Computed values

With GGA-PBEsol, we obtain for Zr₃CN₂ in P3̄m1 a formation energy per atom of -1.7 eV atom⁻¹.
With PET-MAD-S 1.6 (machine-learned potential), we obtain for YSc6N7 in C2/m a formation energy per atom of -2.2 eV atom⁻¹.
With optB86b-vdW, we obtain for W₂MoS₃Se₃ in Cm (remark: doubtful: it includes the strain energy of another functional's geometry) a formation energy per atom of -0.8 eV atom⁻¹.
With PBE+D3(BJ), we obtain for InGaNAs in R3m (remark: doubtful: it includes the strain energy of another functional's geometry) a formation energy per atom of 0.2 eV atom⁻¹.
With r2SCAN meta-GGA, we obtain for V3Bi2 in R-3m a formation energy per atom of 0.1 eV atom⁻¹.
With SevenNet-l3i5 (machine-learned potential), we obtain for β-iron monoboride a formation energy per atom of -0.4 eV atom⁻¹. In experiments on it, the formation enthalpy is -71.2 kJ/mol (powder, 298 K).
With GGA-PBE, we obtain for tantalum tetratelluride (TaTe₄) in P4/mcc a formation energy per atom of -0.2 eV atom⁻¹.
With revPBE, we obtain for TiWNi₄ in C2/m (remark: doubtful: it includes the strain energy of another functional's geometry) a formation energy per atom of -0.2 eV atom⁻¹.
With GGA-PBEsol, we obtain for KAuS in Cmcm a formation energy per atom of -0.7 eV atom⁻¹.
Calculations on Bi2Ge2O7 in Fd-3m with SevenNet-l3i5+D3(BJ) (machine-learned potential) yield a formation energy per atom of -1.5 eV atom⁻¹.
Calculations on aluminum phosphate (AlPO₄) in P2₁ with r2SCAN meta-GGA (remark: doubtful: it includes the strain energy of another functional's geometry) yield a formation energy per atom of -2.9 eV atom⁻¹. In experiments on AlPO4 (phase not stated), the formation enthalpy is -2.9949 eV/atom (single crystal, 298 K).
With PBE+D3(BJ), we obtain for a two-dimensional (2D) nanosheet of ordered InSe₀.₅S₀.₅ in P3̄m1 (1L nanosheet) a formation energy per atom of -0.5 eV atom⁻¹.
Calculations on α-CdSO4 in Pmn21 with SevenNet-l3i5 (machine-learned potential) yield a formation energy per atom of -1.4 eV atom⁻¹. When it is measured, the formation enthalpy is -1.62 eV/atom (298 K).
With MACE-MPA-0 (machine-learned potential), we obtain for Ti₅Pd₃Si₈ in Pm a formation energy per atom of -0.5 eV atom⁻¹.
With WC, we obtain for Ba₂PbHfO₆ in Fm3̄m (remark: doubtful: it includes the strain energy of another functional's geometry) a formation energy per atom of -2.6 eV atom⁻¹.
Calculations on Ti₃F₆Br₂Cl₄ in C2/m with PET-MAD-S 1.6+D3(BJ) (machine-learned potential) yield a formation energy per atom of -2.7 eV atom⁻¹.